First-principles data

Q: What does DFT (r2SCAN) give for MoMgN₂ [P6₃/mmc, hexagonal] (uniaxial [0001] strain of -1%)?
A: The unit-cell edge length a is 2.915 Å, the c is 10.41 Å, the density ρ is 6.427 g cm⁻³, the average nearest-neighbor distance is 2.122 Å, the shortest bond length from Mg to its first coordination sphere is 2.138 Å and the maximum first-shell bond length around magnesium is 2.138 Å.
Measurements on unstrained MoMgN2 (P63/mmc) find a = 2.911, c = 10.55 Å (298 K, diffraction).

Task: estimate the CAM-B3LYP+SOC result for Zn₃HgSe₂Te₂ [R3m, rhombohedral].
Answer: computed lowest direct band-gap energy E_dir 2.415 eV

Task: estimate the r2SCAN+rVV10 result for BaPd [P63/mmc].
Answer: volume per atom 30.4 Å^3/atom

Q: What does SG4 give for TiAgIn [F-43m]?
A: The volume per atom is 20.4 Å^3/atom.

Q: What does MACE-MPA-0 (machine-learned potential) give for Al₃Cu₄Rh [P3m1, trigonal]?
A: The heat of formation is -0.13 eV atom⁻¹.

Task: estimate the DFT (PBEsol) result for BaMg2Cu2 [I4/mmm] (+1.5% uniaxial strain along [001], other dimensions held).
Answer: frequency of the lowest Γ-point optical mode (negative values denote imaginary frequencies) 94.16 1/cm

Task: estimate the DFT (r2SCAN) result for AuCsTeSe₂ [C2/c, monoclinic].
Answer: unit-cell edge length a 6.871 Å, unit-cell parameter b 13.52 Å, c 7.928 Å, density ρ 5.777 g cm⁻³, average nearest-neighbor distance 2.695 Å and conventional unit cell angle β 106.2 deg

Q: What does r2SCAN+D3(BJ)-ATM give for Lu₂MgGeO₆ [R3, rhombohedral] (remark: doubtful)?
A: The harmonic average of the effective mass of holes over crystal directions is 2.172 m₀.

Task: estimate the DFT (PBEsol) result for GaBNP [Pmc2₁, orthorhombic] (uniaxial [100] strain of -3.6%).
Answer: strain energy Es 14.77 meV atom⁻¹ and σ_uniaxial (tensile > 0) -11.24 GPa

Q: What does PET-OMat-S (machine-learned potential) give for Al₂Cu₃Y [P6/mmm, hexagonal]?
A: The frequency of the lowest Γ-point optical mode (negative values denote imaginary frequencies) is 41.59 1/cm.

Q: What does DFT (PBEsol) give for Pt₃Ti₃Ge₂Si [I-4m2, tetragonal]?
A: The volume per atom is 17.1 Å^3/atom.

Q: What does DFT (LDA) give for AgPdY₂ [P4/mmm, tetragonal] (biaxially strained by -1% in the (110) plane) (remark: doubtful)?
A: The density of electronic states g(E) within roughly 0.2 eV on either side of the Fermi level is 0.781 states/eV per atom and the mean Fermi velocity ⟨vF⟩ is 4.630 10⁵ m/s.

Q: What does DFT (PBEsol) give for Pt₆SrB₂ [P6/mmm, hexagonal]?
A: The density of electronic states g(E) within roughly 0.2 eV on either side of the Fermi level is 0.273 states/eV per atom, the Hill-averaged shear modulus GH is 46.26 GPa, the Hill-averaged Young's modulus is 127.8 GPa, the elastic stiffness constant C11 is 268.5 GPa, the elastic stiffness constant C12 is 139.2 GPa and the elastic stiffness constant C13 is 102.0 GPa.

Task: estimate the DFT (r2SCAN) result for Bi₂S₂Se [Pnnm, orthorhombic].
Answer: volume per atom 30.1 Å^3/atom

Q: What does LAK give for HfNbN2 [P-3m1]?
A: The heat of formation is -1.44 eV atom⁻¹.

Q: What does DFT (PBEsol) give for BaZrO3 [I4/mcm] (+4.5% shear strain between [110] and [001])?
A: The frequency of the lowest Γ-point optical mode (negative values denote imaginary frequencies) is 43.26 1/cm, the direction-averaged optical dielectric constant is 4.957 and the n_avg (long-wavelength limit, mean over directions) is 2.227.
In experiments on unstrained BaZrO3 (Pm-3m), the electronic permittivity is 4.

Q: What does DFT (r2SCAN) give for VIr2Zn [P4/mmm] (+2% biaxial strain in the (001) plane, other dimensions held)?
A: The density of electronic states g(E) within roughly 0.2 eV on either side of the Fermi level is 0.747 states/eV per atom, the mean Fermi velocity ⟨vF⟩ is 4.750 10⁵ m/s, the strain energy Es is 18.26 meV atom⁻¹ and the average of the two in-plane principal stresses (tension taken as positive) is 10.27 GPa.

Task: estimate the PBEsol+DMFT result for Ti₆Ta₃ZrHf₂ [Cmmm, orthorhombic] (same cell size and shape as Hf₂ZrTa₃Mn₆).
Answer: largest local d moment surviving at long times in the paramagnet 0.186 μ_B, largest instantaneous d-shell magnetic moment 1.641 μ_B and quasi-particle mass in units of the bare band mass 1.114

Task: estimate the DFT (r2SCAN) result for TiTaN₂ [Pmn2₁, orthorhombic] (same cell size and shape as TaWN₂).
Answer: density of electronic states g(E) within roughly 0.2 eV on either side of the Fermi level 0.584 states/eV per atom

Task: estimate the WC result for Al₂InMn [I4/mmm, tetragonal].
Answer: magnetic moment 0.48 μB per atom

Task: estimate the EV93 result for Bi₂Te₂SeS [P-1, triclinic].
Answer: computed energy band gap 0.00 eV

Task: estimate the optPBE-vdW result for Ga₃Ba₂Si [P6/mmm, hexagonal] (biaxially strained by -3% in the (11-20) plane).
Answer: volume per atom 27.1 Å^3/atom

Q: What does hybrid DFT (HSE06) give for AlYAg [P6₃/mmc, hexagonal] (same cell size and shape as MgYAl)?
A: The density of electronic states g(E) within roughly 0.2 eV on either side of the Fermi level is 0.585 states/eV per atom.

Q: What does DFT (PBEsol) give for InSc₂YN₄ [Cmmm, orthorhombic] (biaxially strained by +0.5% in the (001) plane)?
A: The strain energy Es is 0.691 meV atom⁻¹ and the average of the two in-plane principal stresses (tension taken as positive) is 1.983 GPa.

Q: What does hybrid DFT (HSE06) give for PtSnO₄ [Cmmm, orthorhombic] (remark: doubtful: it includes the strain energy of another functional's geometry)?
A: The heat of formation is -1.11 eV atom⁻¹.

Q: What does PET-OMat-S (machine-learned potential) give for Ta₂AlScO₈ [Imm2, orthorhombic] (remark: without LO-TO splitting)?
A: The top zone-centre optical mode is 832 1/cm.

Q: What does PET-MAD-S 1.6 (machine-learned potential) give for ordered Mg₀.₈₇₅Hg₀.₁₂₅O [Pmmm, orthorhombic]?
A: The frequency of the lowest Γ-point optical mode (negative values denote imaginary frequencies) is 90.11 1/cm, the average lattice thermal conductivity at 300 K is 5.662 W m⁻¹ K⁻¹ and the orientation-averaged phonon thermal conductivity at 300 K for isotopically pure material is 5.769 W m⁻¹ K⁻¹.

Q: What does DFT (PBEsol) give for Mo₂TiSb [Ama2, orthorhombic] (remark: without LO-TO splitting)?
A: The top zone-centre optical mode is 292 1/cm.

Q: What does LAK give for ScNb2Mg [P4/mmm] (remark: doubtful: the average over energy may be far from the value at the Fermi level itself, and can even change the other way)?
A: The density of electronic states g(E) within roughly 0.2 eV on either side of the Fermi level is 0.982 states/eV per atom.

Q: What does PET-OMat-S (machine-learned potential) give for NiCo₃Fe₆ [Amm2, orthorhombic]?
A: The volume per atom is 11.4 Å^3/atom.

Q: What does DSH give for CdAs₂PbO₆ [R3, rhombohedral]?
A: The computed lowest direct band-gap energy E_dir is 3.298 eV.

Task: estimate the hybrid DFT (HSE06) result for Al₃GaP₃Sb [Cm, monoclinic] (at p = 2 GPa).
Answer: computed lowest direct band-gap energy E_dir 1.084 eV